Task: estimate the M08-HX result for Mg$_2$PbSnS$_4$ (P2/m, monoclinic).
Answer: calculated bandgap 2.88 eV

Task: estimate the HSE result for GeSi$_4$C$_5$ (Imm2, orthorhombic) (lattice parameters set to SnSi$_4$C$_5$ values).
Answer: calculated bandgap 2.25 eV

Task: estimate the r²SCAN result for In$_5$N$_2$PAs$_2$ (Imm2, orthorhombic).
Answer: calculated bandgap 0.00 eV

Q: What does HSEsol give for C15 ZrCr$_2$?
A: The calculated bandgap is 0.00 eV.

Q: What does SCAN give for PdCo$_3$GeSi$_3$ (R3, rhombohedral)?
A: The calculated bandgap is 0.00 eV.

Q: What does HSE give for Y$_4$InGaN$_6$ (P2/m, monoclinic)?
A: The calculated bandgap is 2.10 eV.

Task: estimate the HSE06+D3(BJ) result for ZrTiSnS$_6$ (P3m1, trigonal) (under uniaxial strain of -1% in the [11$\bar{2}$0] direction).
Answer: calculated bandgap 1.03 eV

Task: estimate the HSE result for CaAl$_2$Te$_4$ (I422, tetragonal).
Answer: calculated bandgap 2.08 eV

Task: estimate the HSE result for YSc2InN4 (P4/mmm) (+2% biaxial strain in the (001) plane, other dimensions held).
Answer: calculated bandgap 0.93 eV

Task: estimate the r²SCAN result for SrMgAg (P4/nmm).
Answer: calculated bandgap 0.00 eV

Q: What does B3PW91 give for β-NaFeO2-type ZnGeN$_2$ (+0.75% isotropic strain within the (001) plane)?
A: The calculated bandgap is 3.52 eV.
When unstrained ZnGeN2 (Pna21) is measured, the band gap is 3.2 eV (powder, diffuse reflectance at room temperature).

Q: What does r2SCAN+SOC give for TiInSeS (R3m, rhombohedral)?
A: The calculated bandgap is 0.00 eV.

Q: What does HSE06+D3(BJ) give for WMoS$_3$Se (P3m1, trigonal) (under uniaxial strain of +3.6% in the [0001] direction)?
A: The calculated bandgap is 1.25 eV.

Task: estimate the rev-vdW-DF2 result for Hf$_2$SnSSe$_5$ (P3m1, trigonal) (under uniaxial strain of +2.4% in the [11$\bar{2}$0] direction, other dimensions fixed).
Answer: calculated bandgap 0.34 eV

Task: estimate the SOGGA11 result for FePb (Cmmm, orthorhombic).
Answer: calculated bandgap 0.00 eV

Task: estimate the HLE17 result for Mg$_2$AgGaSe$_4$ (I$\bar{4}$2m, tetragonal).
Answer: calculated bandgap 2.32 eV